## NaSn (space group P4/mmm)
LDA+SOC results
calculated band gap: 0.00 eV

## orthorhombic CSi$_{5}$Sn$_{2}$ (space group Cmm2), external pressure of 3 GPa
PBEsol results
volume: 19.6 Å³ per atom

## Al4TeSe2S (space group P3m1), +1.5% biaxial strain in the (0001) plane, other dimensions held
LDA results
energy relative to the unstrained cell: 4.149 meV/atom
mean in-plane stress, positive in tension: 1.728 GPa

## monoclinic Mg$_{3}$Se$_{8}$Zn$_{5}$ (space group Pm)
r²SCAN results
density: 4.454 g/cm³
mean distance to the nearest neighbour: 2.476 Å
lattice constant a: 9.722 Å
lattice constant b: 4.074 Å
lattice constant c: 9.727 Å
β of the conventional cell: 93.25 °

## Cs2PtI6 (space group Fm-3m), +2.4% biaxial strain in the (111) plane, other dimensions held
r²SCAN results
electron effective mass: 0.46 electron masses

## hexagonal C$_{2}$MoSc (space group P6$_{3}$/mmc)
PBEsol results
density: 6.302 g/cm³
mean distance to the nearest neighbour: 2.186 Å
lattice constant a: 3.107 Å
lattice constant c: 10.40 Å
mean distance from the Mo site to its 6 nearest neighbours: 2.156 Å

## AlCl3 (aluminum chloride) (space group C2/m, #12)
PBE+D3 results
volume: 22.6 Å³ per atom
experiment: volume = 22.09 Å³/atom (diffraction)

## cubic CdCs$_{2}$F$_{6}$Pb (space group Fm$\bar{3}$m)
PET-MAD-S 1.6 (machine-learned potential) results
formation energy: -2.74 eV per atom

## 3R-WS2 (space group R3m), -0.8% uniaxial strain along [11-20]
GFN1-xTB (tight binding) results
calculated band gap: 1.82 eV
experiment: unstrained WS2 (3R, R3m): optical gap = 2.07 eV

## monoclinic CdMgO$_{3}$Zn (space group Cm), external pressure of 8 GPa
LDA results
electron effective mass: 0.18 electron masses

## tetragonal Ge$_{5}$Ta$_{3}$ (space group P4/mmm)
PBE results
density of states within about 0.2 eV of the Fermi level: 0.779 states/eV per atom

## monoclinic S$_{3}$Se$_{2}$Sn$_{6}$Te (space group P2/m)
PBEsol results
mean distance from the Sn site to its 6 nearest neighbours: 2.959 Å

## trigonal BiGaGe$_{2}$Se$_{5}$ (space group P3m1)
rVV10 results
formation energy: -0.31 eV per atom

## tetragonal Hg$_{3}$S$_{2}$SnTe$_{2}$ (space group P4/mmm)
PET-OMat-S (machine-learned potential) results
shear modulus (Hill average): 15.42 GPa
Young's modulus (Hill average): 41.77 GPa
elastic constant C11: 80.43 GPa
elastic constant C12: 38.13 GPa
elastic constant C13: 40.74 GPa
elastic constant C33: 47.47 GPa

## Al2TeSe (space group R3m)
LDA results
elastic constant C13: 11.25 GPa
elastic constant C33: 31.04 GPa
elastic constant C44: 8.08 GPa
Poisson's ratio (Hill average): 0.256

## Bi$_{4}$Se$_{3}$Te$_{3}$, 2D form
r²SCAN results
remark: doubtful
ionization energy: 5.65 eV

## tetragonal Cs$_{2}$I$_{6}$PbSn (space group P4/m)
PET-OMat-S (machine-learned potential) results
lowest optical phonon at the zone centre (negative if imaginary): -48.35 cm⁻¹

## lithium niobite (LiNbO$_{2}$), -2% (11$\bar{2}$0) biaxial strain
GW (G0W0 from PBE) results
calculated band gap: 2.25 eV

## cubic CaF$_{2}$ (space group Fm$\bar{3}$m)
PBEsol results
static dielectric constant: 8.0
experiment: static permittivity = 6.8 (at 300 K, by the method of substitution, on single crystals)

## CdI$_{2}$, 2D form, in-plane ε$_{xx}$ = ε$_{yy}$ = -2%
r²SCAN results
ionization energy: 6.53 eV

## hexagonal Se$_{2}$Ta (space group P6$_{3}$/mmc)
PBE+D3(BJ) results
elastic constant C33: 61.30 GPa
elastic constant C44: 9.19 GPa
Poisson's ratio (Hill average): 0.279

## WC-type NNb
PET-OMat-S (machine-learned potential) results
remark: without LO-TO splitting
highest zone-center phonon: 531 cm⁻¹

## Ni, alternating spin-up and spin-down (001) planes
PW91 results
largest spin moment on one atom: 0.000 μB
experiment: Ni (fcc, Fm-3m): ordered moment = 0.6 μB (for Ni, 0 K, neutron diffraction)

## InN
B3LYP results
calculated smallest direct gap: 1.101 eV
experiment: band gap = 0.67 eV